compound  symmetry  theory  remark  ΔE_f [eV per atom]  lab value
tetragonal Al5 Ir1 Ni3 Pt1  P4mm, tetragonal  SevenNet-0 (machine-learned potential)  -  -0.78  -
tetragonal Au1 Hf2 Ta1  P4/mmm, tetragonal  SG4  doubtful: it includes the strain energy of another functional's geometry  -0.25  -
hexagonal C2 Hf3 Si1  P63/mmc, hexagonal  vdW-DF3-opt2  doubtful: it includes the strain energy of another functional's geometry  -0.95  -
monoclinic Ga2 Hf3 Ni4 Sb2 Zr1  C2, monoclinic  HSE06  -  -0.80  -
orthorhombic Cu1 Rh5 Y6  Cmmm, orthorhombic  LDA  doubtful: it includes the strain energy of another functional's geometry  -0.72  -
orthorhombic Br2 Cu1 Li4 N1  Immm, orthorhombic  PBEsol  -  -0.99  -
LaRuAsO  P4/nmm  r²SCAN  -  -2.10  -
monoclinic BaAl2O4 (barium aluminate)  C2, monoclinic  LDA  -  -3.51  BaAl2O4 (P63): formation enthalpy = -2324 kJ/mol (298 K, Kubaschewski's thermochemical tables)
RhAsP  P21/c  PBEsol  -  -0.66  -
monoclinic Ca4 Co1 Ni1 O6  C2/m, monoclinic  PBEsol  -  -2.35  -
hexagonal Al3 Co1 Sc2  P63/mmc, hexagonal  HSE06  doubtful: it includes the strain energy of another functional's geometry  -0.49  -
triclinic Ag1 Au3 Hg4 Se4  P-1, triclinic  PBEsol  -  -0.05  -
triclinic B1 Ga7 In2 N10  P1, triclinic  PET-OMat-S (machine-learned potential)  -  -0.36  -
monoclinic Cd3 S5 Zn2  Cm, monoclinic  HSE06  -  -0.81  -
monoclinic C2 Co1 La1  Cc, monoclinic  HSE06  doubtful: it includes the strain energy of another functional's geometry  -0.25  -
mullite-type Bi2Fe4O9  -  SOGGA  not the ground state; doubtful: it includes the strain energy of another functional's geometry  -1.12  -